According to CHGNet 0.3.0 (machine-learned potential), C5Si3 (P3m1) (at 2 GPa) has a mean atomic volume of 9 Å³ per atom.

According to r²SCAN, Hf2O9Sr3Ta (P4/mmm) has a mean atomic volume of 14 Å³ per atom.

According to r²SCAN, rocksalt yttrium monoselenide (at 2 GPa) has a mean atomic volume of 23 Å³ per atom. Experimentally, YSe (Fm-3m) at ambient pressure has a volume of 23.19 Å³/atom (diffraction).

At the PET-OMat-S (machine-learned potential) level, As2Cd2Eu (P-3m1) shows a mean atomic volume of 26 Å³ per atom.

At the SCAN level, Mg4HfSiO8 (C2/m) (-2% uniaxial strain along [010]) shows a mean atomic volume of 10 Å³ per atom.

At the GGA-PBEsol level, zirconium dioxide (P4_2/nmc) (-1.2% biaxial strain in the (001) plane) shows a mean atomic volume of 11 Å³ per atom. In experiments on unstrained ZrO2 (P42/nmc), the volume is 11.16 Å³/atom (diffraction).

At the MACE-MPA-0 (machine-learned potential) level, Fe6SiZn (P2/m) shows a mean atomic volume of 12 Å³ per atom.

At the PBE+D3(BJ) level, BiC2V (P6_3mc) (+1.2% biaxial strain in the (0001) plane) shows a mean atomic volume of 17 Å³ per atom.

At the MACE-MPA-0 (machine-learned potential) level, Eu3In4Pt4 (I-43m) shows a mean atomic volume of 26 Å³ per atom.

According to GGA-PBE, Dy6MnS14Si2 (P3) has a mean atomic volume of 21 Å³ per atom.

At the PW91 level, C2TaZr (P4/mmm) shows a mean atomic volume of 12 Å³ per atom.

At the GGA-PBEsol level, CoCu2SnTe4 (C2) shows a mean atomic volume of 27 Å³ per atom.

At the LDA level, Ba3Sn2 (P4_32_12) (-0.5% uniaxial strain along [001]) shows a mean atomic volume of 37 Å³ per atom.

At the PET-OMAD-S (machine-learned potential) level, Cd3HgSe7Zn3 (R3m) shows a mean atomic volume of 26 Å³ per atom.

According to SevenNet-0 (machine-learned potential), GeHf2O6 (C222) (at 2 GPa) has a mean atomic volume of 22 Å³ per atom.

At the RPBE level, Cu3Si (P-6m2) shows a mean atomic volume of 13 Å³ per atom.